Calculated properties

When rhodium (space group Fm-3m) is calculated with vdW-DF-C09, the density of states within about 0.2 eV of the Fermi energy is 1.288 states/eV per atom, the Fermi-surface average of v_F is 6.145 10⁵ m/s, the G_VRH is 169.5 GPa, the Young's modulus (Voigt–Reuss–Hill average) is 426.2 GPa, the c11 is 459.0 GPa and the c12 is 209.2 GPa. As measured, Rh (Fm-3m) has a shear modulus of 150 GPa (298 K), a Young's modulus of 378.54 GPa, a C11 of 412.6 GPa (single crystal, 300 K) and a C12 of 194 GPa (fcc, 300 K).
When Ti2CdPb (space group Pmmm) (+1.5% (001) biaxial strain) is calculated with WC, the density of states within about 0.2 eV of the Fermi energy is 0.849 states/eV per atom, the Fermi-surface average of v_F is 3.148 10⁵ m/s, the elastic strain energy is 4.822 meV/atom and the average in-plane stress (tensile positive) is 2.636 GPa.
We ran DFT-PBE on TaNbC2 (space group P-6m2) (+1.5% equibiaxial strain in (0001), other strain components zero) and found that its density of states within about 0.2 eV of the Fermi energy is 0.882 states/eV per atom, its elastic strain energy is 10.17 meV/atom and its average in-plane stress (tensile positive) is 9.088 GPa.
When HfZrCo6B (space group P4mm) (-3.6% (100) biaxial strain) is calculated with DFT-PBE, the density of states within about 0.2 eV of the Fermi energy is 0.694 states/eV per atom, the spin polarization near E_F is -55.74 %, the maximum local spin moment is 0.836 μ_B, the elastic strain energy is 38.50 meV/atom and the average in-plane stress (tensile positive) is -15.21 GPa.
When ScVO2Se2 (space group P-6m2) is calculated with DFT (LDA), the density of states within about 0.2 eV of the Fermi energy is 0.693 states/eV per atom and the maximum local spin moment is 0.000 μ_B.
We ran DFT-PBEsol on LaRu3Si2 (space group P6/mmm) (at 8 gigapascals) and found that its density of states within about 0.2 eV of the Fermi energy is 0.892 states/eV per atom.
When ScTaSe2Te2 (space group P3m1) is calculated with DFT-PBE, the density of states within about 0.2 eV of the Fermi energy is 0.646 states/eV per atom.
We ran DFT-PBE on TiNb3Al2C2 (space group P3m1) (+1.2% biaxial strain in the (0001) plane) and found that its density of states within about 0.2 eV of the Fermi energy is 0.410 states/eV per atom.
We ran DFT-PBE on WC-type niobium nitride (+1% (0001) biaxial strain) and found that its density of states within about 0.2 eV of the Fermi energy is 0.121 states/eV per atom, its elastic strain energy is 4.498 meV/atom and its average in-plane stress (tensile positive) is 7.033 GPa.
When tetragonal tungsten disilicide (-1% [001] uniaxial strain) is calculated with DFT-PBEsol, the density of states within about 0.2 eV of the Fermi energy is 0.080 states/eV per atom, the elastic strain energy is 2.296 meV/atom and the uniaxial stress (+ tensile, − compressive) is -5.465 GPa.
When MnCuF4 (space group Cmmm) (with the lattice vectors of MnFeF4) is calculated with DFT-PBEsol, the density of states within about 0.2 eV of the Fermi energy is 0.444 states/eV per atom, the spin polarization near E_F is 100 % and the maximum local spin moment is 4.175 μ_B.
We ran DFT-PBE on Zr3Ag3Hg2 (space group Pmm2) and found that its density of states within about 0.2 eV of the Fermi energy is 0.617 states/eV per atom.